crystal	symmetry	system	functional	remark	result	expt.
ordered Sn₀.₁₂₅Si₀.₈₇₅C	No. 156	-	PBE	-	average electron effective mass 0.38 m_e	-
Li-Sn compound Li₇Sn₂	No. 65	+0.5% [010] uniaxial strain	r2SCAN+rVV10	-	volume 18 A^3/atom	unstrained Li7Sn2 (Cmmm): volume = 17.84 Å³/atom (diffraction)
germanium-I	-	-	PBEsol	doubtful	mass density 5.281 g/cc	density = 5.32 g/cm³ (α)
wurtzite CuCl	P63mc	-	PBE	without LO-TO splitting	ω_max(Γ) 246 cm-1	CuCl (F-43m): highest zone-centre phonon = 166 cm⁻¹ (4.2 K, inelastic neutron scattering)
Ca-Hf-Au compound CaHfAu₁₀	No. 191	at the lattice parameters of CaHfPd₁₀	vdW-DF2	-	calculated band gap Eg 0.0 eV	-
2H-WSe2	P63/mmc	+3% biaxial strain in the (0001) plane, other dimensions held	LDA	without LO-TO splitting	ω_max(Γ) 301 cm-1	unstrained WSe2 (P63/mmc): highest zone-centre phonon = 310 cm⁻¹ (resonant Raman scattering)
gold lead aluminum arsenide (AuPbAlAs₂)	No. 47	-	PBE+D3(BJ)	-	density of states N(E) averaged over approximately EF ± 0.2 eV 0.356 states/eV per atom	-
niobium tungsten sulfide (NbW₃S₈)	No. 187	-	GFN1-xTB (tight binding)	-	bulk modulus B 60 GPa	-